Simulation summary

rev-vdW-DF2 gives half-Heusler HfCoSb (F-43m) a cell volume per atom of 18.3 Å³/atom.
B3LYP gives wurtz-stannite AgCd2GaS4 a cell volume per atom of 24.8 Å³/atom. As measured, it has a volume of 23.30 Å³/atom (293 K, diffraction).
RPBE gives CsCdInTe3 (C2/c) a cell volume per atom of 45.5 Å³/atom. When it is measured, the volume is 39.58 Å³/atom (293 K, diffraction).
HSEsol predicts that olivine lithium iron phosphate has a cell volume per atom of 10.1 Å³/atom. In the lab, LiFePO4 (Pnma) shows a volume of 10.41 Å³/atom (diffraction).
BLYP gives strontium indate (Pnma) a cell volume per atom of 14.2 Å³/atom. In the lab, it shows a volume of 13.10 Å³/atom (diffraction).
B3LYP gives B1 barium selenide a cell volume per atom of 38.2 Å³/atom. Measurements on BaSe (Fm-3m) find a volume of 35.94 Å³/atom (diffraction).
HSE06 gives HfB2O5 (P21/c) a cell volume per atom of 8.5 Å³/atom.
AM05 gives cubic tin telluride a cell volume per atom of 31.2 Å³/atom. Experiment gives it a volume of 31.45 Å³/atom (diffraction).
BLYP gives rock-salt cadmium oxide a cell volume per atom of 14.1 Å³/atom. Experimentally, CdO (Fm-3m) has a volume of 12.95 Å³/atom (diffraction).
LDA gives ScPd (Pm-3m) a cell volume per atom of 16.8 Å³/atom. Measurements on it find a volume of 17.69 Å³/atom (diffraction).
rev-vdW-DF2 predicts that CdCl2-type nickel chloride has a cell volume per atom of 19.5 Å³/atom. Measurements on it find a volume of 20.31 Å³/atom (diffraction).
r2SCAN+D3 predicts that YAg2 (I4/mmm) has a cell volume per atom of 20.8 Å³/atom.
revPBE+D3 gives kesterite-type copper zinc germanium selenide a cell volume per atom of 21.3 Å³/atom. Experimentally, Cu2ZnGeSe4 (I-42m) has a volume of 21.73 Å³/atom (diffraction).
r2SCAN+D4 gives LuSi (Cmcm) a cell volume per atom of 19.7 Å³/atom.
BEEF-vdW predicts that alpha-cesium chloride has a cell volume per atom of 39.1 Å³/atom. Measurements on it find a volume of 34.84 Å³/atom (diffraction).
SCAN predicts that BaSnS2 (P21/c) has a cell volume per atom of 29.5 Å³/atom. In experiments on it, the volume is 28.57 Å³/atom (diffraction).
r2SCANh predicts that B3 magnesium sulfide has a cell volume per atom of 22.6 Å³/atom. In experiments on MgS (Fm-3m), the volume is 17.61 Å³/atom (diffraction).
r2SCAN-L predicts that TlAsSe2 (P2_1/c) has a cell volume per atom of 29.4 Å³/atom. Measurements on TlAsSe2 (P21/c) find a volume of 27.29 Å³/atom (293 K, diffraction).
r2SCAN+rVV10 predicts that FeB-type hafnium monosilicide (Pnma) has a cell volume per atom of 16.8 Å³/atom. As measured, HfSi (Pnma) has a volume of 16.97 Å³/atom (diffraction).
SCAN predicts that high-temperature Ru2Ge3 has a cell volume per atom of 15.0 Å³/atom. In the lab, Ru2Ge3 (P-4c2) shows a volume of 14.76 Å³/atom (diffraction).
revPBE+D3 gives calcium hexaboride (Pm-3m) a cell volume per atom of 9.9 Å³/atom. Experimentally, it has a volume of 10.21 Å³/atom (diffraction).
revPBE gives strontianite (strontium carbonate) (Pnma) a cell volume per atom of 14.0 Å³/atom. When it is measured, the volume is 12.84 Å³/atom (diffraction).
GGA-PBEsol gives antiperovskite MgNi3C a cell volume per atom of 10.7 Å³/atom.
HSE06 predicts that tetragonal platinum(II) sulfide has a cell volume per atom of 18.6 Å³/atom. As measured, it has a volume of 18.36 Å³/atom (diffraction).
r2SCAN+D3 gives rock-salt rubidium fluoride a cell volume per atom of 22.0 Å³/atom. When it is measured, the volume is 22.43 Å³/atom (diffraction).
revTPSS predicts that full-Heusler Ni2NbGa has a cell volume per atom of 12.9 Å³/atom.
rVV10 gives Co2Al5 (P6_3/mmc) a cell volume per atom of 13.9 Å³/atom. When Co2Al5 (P63/mmc) is measured, the volume is 13.67 Å³/atom (diffraction).
revPBE predicts that monoclinic samarium phosphate has a cell volume per atom of 12.6 Å³/atom. In the lab, SmPO4 (P21/c) shows a volume of 11.85 Å³/atom (diffraction).
GGA-PBE gives braunite Mn7SiO12 a cell volume per atom of 10.6 Å³/atom. Experimentally, it has a volume of 10.38 Å³/atom (diffraction).
PBE+D3 gives OsO2 (P42/mnm) a cell volume per atom of 10.7 Å³/atom. When it is measured, the volume is 10.75 Å³/atom (diffraction).
r2SCANh predicts that calcium hydroxide (P-3m1) has a cell volume per atom of 10.8 Å³/atom. In the lab, it shows a volume of 10.96 Å³/atom (diffraction).
HSE06 predicts that lanthanum rhodate (Pnma) has a cell volume per atom of 12.4 Å³/atom. In the lab, LaRhO3 (Pnma) shows a volume of 12.43 Å³/atom (294 K, diffraction).